First-principles data

At the r2SCAN+rVV10 level, HfNbCN (P3m1) shows a density of electronic states g(E) within roughly 0.4 eV on either side of the Fermi level of 0.171 states/eV per atom. At the PET-MAD-S 1.6+D3(BJ) (machine-learned potential) level, Sb$_{2}$SSeI$_{2}$ (Pmn2$_{1}$) shows a VRH shear modulus G of 11.04 GPa, a Hill-averaged Young's modulus of 28.04 GPa and a Poisson's ratio (Hill) of 0.270. According to PBE, AlInMnNi (P4mm) (3 + 3 superlattice) has a formation enthalpy of -0.19 eV/atom. According to r2SCAN+D3(BJ), a 2D slab of gallium selenide (GaSe) (bilayer, one layer rotated by 180°, Se at the hollow site) has a length of lattice vector a of 3.754 Å, a mean NN distance of 2.445 Å, a z$_{max}$ − z$_{min}$ of the atomic positions of 12.76 Å and a centre-to-centre interlayer spacing of 8.015 Å. Experiment gives CaCl2 (Pnnm) a volume of 28.09 Å³/atom (diffraction). At the r2SCAN level, hydrophilite (calcium chloride) shows a mean atomic volume of 28.1 Å^3/atom. At the r2SCAN level, LaYO3 (P3m1) (1 + 1 superlattice) (remark: doubtful) shows an orientationally averaged effective hole mass (harmonic average) of 1.169 m_e. Experimentally, SiS2 (Ibam) has a = 5.564 Å (structure determination, on the paper's own axes) and a density of 2.02 g/cm³ (orthorhombic). At the r2SCAN+D3(BJ) level, orthorhombic silicon disulfide shows a length of lattice vector a of 5.495 Å, a unit cell dimension b of 9.607 Å, a lattice parameter c of 5.517 Å, a volumetric mass density of 2.103 g/cm³, a mean NN distance of 2.131 Å and a mean separation ⟨d⟩ between silicon and its 4 closest neighbors of 2.131 Å. At the PBE level, AlGaAsP (Pmm2) (SL with (m, n) = (2, 2)) shows a mean separation ⟨d⟩ between aluminum and its 4 closest neighbors of 2.446 Å.